Computed values

[PBEsol] Ag2BaSe2 (I4/mmm): elastic constant C33 = 90.11 GPa, elastic constant C44 = 17.49 GPa, Poisson's ratio (Hill average) = 0.328, longitudinal speed of sound in a polycrystal = 3.490 km/s, transverse speed of sound in a polycrystal = 1.766 km/s, elastic Debye temperature = 205.0 K
[PBEsol] Al2GaInN4 (P-42m): elastic constant C33 = 244.1 GPa, elastic constant C44 = 132.9 GPa, Poisson's ratio (Hill average) = 0.279, Vickers hardness (empirical estimate) = 14.01 GPa, longitudinal speed of sound in a polycrystal = 7.656 km/s, transverse speed of sound in a polycrystal = 4.236 km/s
[GFN1-xTB (tight binding)] h-boron nitride (P6_3/mmc): elastic constant C33 = 10.64 GPa, elastic constant C44 = 0.71 GPa, Poisson's ratio (Hill average) = 0.240; vs experiment: C33 18.7 GPa (hexagonal, pyrolytic), C44 7.7 GPa (hexagonal layered, inelastic x-ray scattering), Poisson's ratio 0.23 (hexagonal)
[PBE+D3(BJ)] HfS4Sn (P-3m1), cell parameters taken from HfSnSe4: elastic constant C33 = 7.46 GPa, elastic constant C44 = 5.49 GPa
[PBE] Mg2SSe (P-4m2): elastic constant C33 = 63.06 GPa, elastic constant C44 = 26.21 GPa, Poisson's ratio (Hill average) = 0.340, longitudinal speed of sound in a polycrystal = 5.284 km/s, transverse speed of sound in a polycrystal = 2.599 km/s, elastic Debye temperature = 297.6 K
[GFN1-xTB (tight binding)] BAs (boron monoarsenide) (P-6m2): elastic constant C33 = 24.73 GPa, elastic constant C44 = 1.74 GPa
[PBEsol] Ga3In2N5 (R3m): elastic constant C33 = 336.7 GPa, elastic constant C44 = 59.49 GPa
[PBE] wurtzite AlAs (P63mc), on the lattice of GaAs: elastic constant C33 = 138.3 GPa, elastic constant C44 = 31.72 GPa, longitudinal speed of sound in a polycrystal = 5.715 km/s, transverse speed of sound in a polycrystal = 3.288 km/s, elastic Debye temperature = 378.3 K; vs experiment: unstrained AlAs (F-43m): longitudinal speed of sound 5.7 km/s (approximate, derived from GaAs/AlAs superlattice line frequencies with elastic model, along growth axis, Raman folded acoustic phonons); unstrained AlAs (sphalerite, F-43m): Debye temperature 417 K
[PBE] TaN (tantalum(III) nitride) (P-6m2), cell parameters taken from WN: elastic constant C33 = 904.3 GPa, elastic constant C44 = 278.4 GPa
[PBEsol+D3(BJ)] 2H-gallium monophosphide: elastic constant C33 = 188.5 GPa, elastic constant C44 = 40.97 GPa, Poisson's ratio (Hill average) = 0.252, Vickers hardness (empirical estimate) = 7.732 GPa, longitudinal speed of sound in a polycrystal = 6.077 km/s, transverse speed of sound in a polycrystal = 3.498 km/s; vs experiment: GaP (F-43m): Poisson's ratio 0.31 (single crystal), longitudinal speed of sound 6.32 km/s (298 K), transverse speed of sound 3.75 km/s; GaP (zincblende, F-43m): Knoop hardness 964 kgf/mm²
[PBE] Cd2SSe (P3m1): elastic constant C33 = 80.42 GPa, elastic constant C44 = 13.34 GPa
[LDA] wurtzite cadmium(II) sulfide (P6_3mc): elastic constant C33 = 114.2 GPa, elastic constant C44 = 14.83 GPa, Poisson's ratio (Hill average) = 0.394, longitudinal speed of sound in a polycrystal = 4.417 km/s, transverse speed of sound in a polycrystal = 1.849 km/s, elastic Debye temperature = 216.8 K; vs experiment: C33 93.8 GPa, C44 14.9 GPa (hexagonal, single crystal, 298 K), Poisson's ratio 0.38, longitudinal speed of sound 4500 m/s (hexagonal, point group 6mm, single crystal, extensional mode), transverse speed of sound 1.84 km/s (wurtzite), Debye temperature 215 K (wurtzite, calorimetric, low-temperature limit)
[PBE+D3(BJ)] Janus SSeSn (P3m1): elastic constant C33 = 31.54 GPa, elastic constant C44 = 10.89 GPa
[PBEsol] BaPbHf2O6 (P4/mmm): elastic constant C33 = 353.2 GPa, elastic constant C44 = 80.42 GPa, Poisson's ratio (Hill average) = 0.265, longitudinal speed of sound in a polycrystal = 5.733 km/s, transverse speed of sound in a polycrystal = 3.240 km/s, elastic Debye temperature = 444.1 K
[PBEsol] anti-Ruddlesden–Popper Bi2Ca4O: elastic constant C33 = 86.40 GPa, elastic constant C44 = 24.51 GPa, Poisson's ratio (Hill average) = 0.235, longitudinal speed of sound in a polycrystal = 4.081 km/s, transverse speed of sound in a polycrystal = 2.401 km/s, elastic Debye temperature = 268.3 K
[PBEsol] O5Rb2Zr2 (P4/mmm): elastic constant C33 = 102.8 GPa, elastic constant C44 = 35.91 GPa, Poisson's ratio (Hill average) = 0.306, longitudinal speed of sound in a polycrystal = 5.450 km/s, transverse speed of sound in a polycrystal = 2.883 km/s, elastic Debye temperature = 377.2 K
[PBEsol] TiO2 (titanium(IV) oxide) (P3_121): elastic constant C33 = 54.95 GPa, elastic constant C44 = 8.34 GPa, Poisson's ratio (Hill average) = 0.333, longitudinal speed of sound in a polycrystal = 4.831 km/s, transverse speed of sound in a polycrystal = 2.419 km/s, elastic Debye temperature = 299.2 K; vs experiment: TiO2 (rutile, P42/mnm): Poisson's ratio 0.28, longitudinal speed of sound 9.21 km/s (isotropic polycrystalline average), transverse speed of sound 5.15 km/s (polycrystal); TiO2 (tetragonal): Debye temperature 760 K (single crystal)
[PBEsol] C2ClSc3 (P-3m1): elastic constant C33 = 184.9 GPa, elastic constant C44 = 53.92 GPa, Poisson's ratio (Hill average) = 0.227, longitudinal speed of sound in a polycrystal = 7.494 km/s, transverse speed of sound in a polycrystal = 4.455 km/s, elastic Debye temperature = 600.8 K
[PBE+D3(BJ)] InTe (indium(II) telluride) (P-6m2): elastic constant C33 = 32.80 GPa, elastic constant C44 = 11.11 GPa
[r2SCAN] AlInPSb (P3m1): elastic constant C33 = 131.6 GPa, elastic constant C44 = 25.48 GPa, Poisson's ratio (Hill average) = 0.276, Vickers hardness (empirical estimate) = 4.855 GPa, longitudinal speed of sound in a polycrystal = 4.832 km/s, transverse speed of sound in a polycrystal = 2.689 km/s
[PBE+D3(BJ)] S4SnTi (P-3m1): elastic constant C33 = 38.97 GPa, elastic constant C44 = 11.72 GPa
[PBE] AlCu2InO4 (P-3m1): elastic constant C33 = 407.3 GPa, elastic constant C44 = 25.45 GPa, Poisson's ratio (Hill average) = 0.349, longitudinal speed of sound in a polycrystal = 5.944 km/s, transverse speed of sound in a polycrystal = 2.865 km/s, elastic Debye temperature = 416.2 K
[PBEsol] Al2AsP (P-4m2): elastic constant C33 = 117.3 GPa, elastic constant C44 = 55.15 GPa, Poisson's ratio (Hill average) = 0.273, Vickers hardness (empirical estimate) = 6.418 GPa, longitudinal speed of sound in a polycrystal = 6.663 km/s, transverse speed of sound in a polycrystal = 3.724 km/s
[r2SCAN] As3ClMgZr2 (P4/mmm): elastic constant C33 = 195.1 GPa, elastic constant C44 = 32.37 GPa, Poisson's ratio (Hill average) = 0.262, longitudinal speed of sound in a polycrystal = 5.500 km/s, transverse speed of sound in a polycrystal = 3.125 km/s, elastic Debye temperature = 368.1 K